DFT results

DFT-r2SCAN run on Pt2AgZn in Pmmm, ε_biax = +2% in the (100) plane (remark: doubtful) finished: energy relative to the unstrained cell = 9.021 meV/atom
DFT-r2SCAN run on Hf3NbO8 in P-4m2, ε_biax = -2% in the (001) plane (remark: doubtful: it includes the strain energy of another functional's geometry) finished: energy relative to the unstrained cell = 5.215 meV/atom
SCAN run on MnFePtNi in Pmmm, ε_biax = +1.5% in the (001) plane finished: computed band gap = 0.00 eV
rSCAN run on orthorhombic CaCl2 in Pnnm (remark: doubtful: it includes the strain energy of another functional's geometry) finished: formation energy = -2.71 eV per atom; vs expt.: formation enthalpy = -795 kJ/mol (298.15 K)
DFT-PBEsol run on Cs2InGaSe4 in I-42m finished: formation energy = -0.91 eV per atom
DFT-r2SCAN run on Ge finished: shear modulus (Hill average) = 54.09 GPa, Young's modulus (Hill average) = 129.4 GPa, elastic constant C11 = 125.3 GPa, elastic constant C12 = 43.83 GPa, elastic constant C44 = 65.39 GPa; vs expt.: shear modulus = 54.8 GPa, Young's modulus = 132 GPa, C11 = 128.9 GPa (single crystal, 298 K), C12 = 48.3 GPa (diamond, 300 K), C44 = 67.1 GPa (single crystal, 298 K)
PBE+D3(BJ) run on WMoO4 in P-6m2 (remark: without LO-TO splitting) finished: highest zone-center phonon = 722 cm⁻¹
GW (G0W0@PBE) run on antifluorite Li2Te, external pressure of 1 GPa finished: computed band gap = 3.69 eV
DFT-r2SCAN run on KNa2Mn2O4 in Cmcm finished: magnetic moment = 0.78 μB per atom
rSCAN run on Ba2ZrTiO6 in Fm-3m finished: computed smallest direct gap = 2.817 eV
DFT-r2SCAN run on Cs2Sn2Br3I3 in Cmmm finished: volume = 44.0 Å³ per atom
revPBE run on CuGaSeTe, freestanding sheet finished: density of states within about 0.2 eV of the Fermi level = 0.587 states/eV per atom
MACE-MPA-0+D3(BJ) (machine-learned potential) run on CdSnO3 in R32, +3% equibiaxial strain in (11-20), other strain components zero finished: energy relative to the unstrained cell = 21.14 meV/atom, mean in-plane stress, positive in tension = 8.057 GPa
DFT (LDA) run on LiScCo4Se8 in F-43m finished: electron effective mass = 0.45 electron masses
DFT-PBEsol run on MnSnNSb in P3m1 finished: volume = 20.1 Å³ per atom
DFT-r2SCAN run on cubic double perovskite Cs2NaBiI6, ε_biax = -0.75% in the (111) plane finished: energy relative to the unstrained cell = 0.405 meV/atom, mean in-plane stress, positive in tension = -0.168 GPa
DFT-r2SCAN run on WO3 in Cmcm, -1% axial strain in the [100] direction (remark: without LO-TO splitting) finished: highest zone-center phonon = 1008 cm⁻¹
DFT-PBEsol run on PtNiCu2Al4 in Pmmm finished: formation energy = -0.53 eV per atom
PET-OMat-S (machine-learned potential) run on GaF3 in R-3c, in the AlF3 lattice finished: highest zone-centre vibration of the computed cell = 638.1 cm⁻¹
DFT (LDA) run on delta′-NbN, ε_biax = +2.4% in the (0001) plane finished: density of states within about 0.2 eV of the Fermi level = 0.252 states/eV per atom, mean Fermi velocity = 4.787 10⁵ m/s
GFN1-xTB (tight binding) run on InGaN2 in P-4m2, under +1.8% shear between [110] and [001] finished: energy relative to the unstrained cell = 0.772 meV/atom, shear stress = 0.911 GPa
DFT-PBEsol run on ZnBe2N2 in P-3m1 finished: hole mass (harmonic mean over directions) = 0.612 m_e
HSE06@PBE run on Mg4Se3Te in Cm finished: computed band gap = 2.81 eV
DFT-PBEsol run on Ga2CS in P3m1, +3.6% equibiaxial strain in (10-10), other strain components zero (remark: doubtful) finished: mean distance to the nearest neighbour = 2.110 Å, shortest distance from Ga to its first shell of neighbours = 2.002 Å, longest distance from Ga to its first shell of neighbours = 2.092 Å
DFT (LDA) run on Ag4CuAl5 in P-6m2, -0.75% axial strain in the [0001] direction finished: density of states within about 0.2 eV of the Fermi level = 0.266 states/eV per atom
DFT-r2SCAN run on TiMoC2 in P4/mmm finished: formation energy = -0.55 eV per atom
DFT-PBEsol run on AgBi2S3Br in P21/m finished: lattice constant a = 7.706 Å, lattice constant b = 3.981 Å, lattice constant c = 10.86 Å, density = 7.149 g/cm³, mean distance to the nearest neighbour = 2.716 Å, β of the conventional cell = 101.9 °
DFT-PBE run on Li2PdP2O7 in Imma finished: volume = 13.1 Å³ per atom; vs expt.: volume = 11.42 Å³/atom (diffraction)
PET-OMAD-S (machine-learned potential) run on TiMoN in Fdd2 finished: energy relative to the Imma order = -14.65 meV/atom
MACE-MPA-0 (machine-learned potential) run on Th3Tl5 in Cmcm finished: volume = 28.8 Å³ per atom
DFT-PBEsol run on IrTe2 in C2/m, -1% biaxial strain in the (001) plane finished: density of states within about 0.2 eV of the Fermi level = 0.201 states/eV per atom, energy relative to the unstrained cell = 2.972 meV/atom, mean in-plane stress, positive in tension = -2.002 GPa
DFT-PBE run on In3BAl2N6 in Cm finished: volume = 12.3 Å³ per atom